Simulation summary

Mg₃BN₃ (magnesium boronitride) (P4/mmm), +2% biaxial strain in the (001) plane
functional: DFT-r2SCAN
ε⊥ (normal to the (001) plane): -0.715 %

Mg-La-Rh compound MgLaRh₄ (F4̄3m)
functional: TM
theoretical band gap: 0.0 eV

Mg-Au-Zn compound Mg₃Au₄Zn (P4/mmm)
functional: DFT-PBEsol
DOS within ~0.2 eV of EF: 0.275 states/eV per atom
isotropic shear modulus μ (Hill approximation): 28.95 GPa
Hill-averaged Young's modulus: 79.29 GPa
c11: 117.9 GPa
c12: 91.15 GPa
c13: 96.26 GPa

Na₃GaI₄ (sodium gallium iodide) (I4/mmm)
functional: DFT-r2SCAN
static k value: 16

RuBiSe (ruthenium bismuth selenide) (P2₁/c)
functional: r2SCAN+D3(BJ)-ATM
electron effective mass m*: 0.49 mₑ

BCaCo₂P (I4mm)
functional: DFT-HSE06
DOS within ~0.2 eV of EF: 0.204 states/eV per atom

RbK3In4Pb2Sn2 (I4mm)
functional: DFT (LDA)
remark: doubtful: it includes the strain energy of another functional's geometry
enthalpy of formation: -0.2 eV atom⁻¹

Zr-V-Al compound ZrVAl₂ (P4/mmm)
functional: DFT-PBEsol
remark: without LO-TO splitting
highest-frequency Γ mode without LO–TO splitting: 331 cm-1

GeLi₂SSe₃Sn (Cm)
functional: SevenNet-l3i5 (machine-learned potential)
elastic Debye temperature θD: 185.0 K

Ba2CuO2F (R-3m)
functional: r2SCAN+rVV10
enthalpy of formation: -2.6 eV atom⁻¹

Ba-Sr-Na compound Ba₂SrNa (Cmmm)
functional: DFT-PBEsol
remark: doubtful: it relaxed to a cell whose proportions differ from the given one's by over 8%
electrical resistivity at 300 K: 68 μΩ-cm

GaAl₂N₃ (gallium aluminum nitride) (Immm), +0.75% biaxial strain in the (010) plane
functional: evGW0@r2SCAN
theoretical band gap: 4.5 eV
experiment: GaAl2N3 (alloy, P63mc): band gap 4.87 eV (film, optical transmittance and reflectance)

Ti-Cr-Ni-Al compound TiCrNiAl (F4̄3m), +2.4% uniaxial strain along [001], other dimensions held
functional: DFT-HSE06
largest atomic spin magnetic moment: 3.796 μB
E_strained − E_unstrained: 4.556 meV atom⁻¹
uniaxial tensile stress (negative in compression): 4.216 GPa

MgCdHg₃Se₅ (magnesium cadmium mercury selenide) (R3m)
functional: PET-OMat-S (machine-learned potential)
c44: 12.85 GPa
polycrystalline Poisson's ratio ν (Hill average): 0.343
polycrystalline longitudinal elastic wave velocity vl: 3.145 km/s
polycrystalline transverse sound velocity: 1.537 km/s
elastic Debye temperature θD: 165.8 K

Pd₈Te (palladium telluride) (I4/mmm), +1% uniaxial strain along [001]
functional: DFT-PBEsol
remark: without LO-TO splitting
highest-frequency Γ mode without LO–TO splitting: 193 cm-1

W-Ag-Ni compound WAg₂Ni (P4/mmm)
functional: DFT-r2SCAN
DOS within ~0.2 eV of EF: 1.099 states/eV per atom
Fermi-surface average of vF: 3.041 10⁵ m/s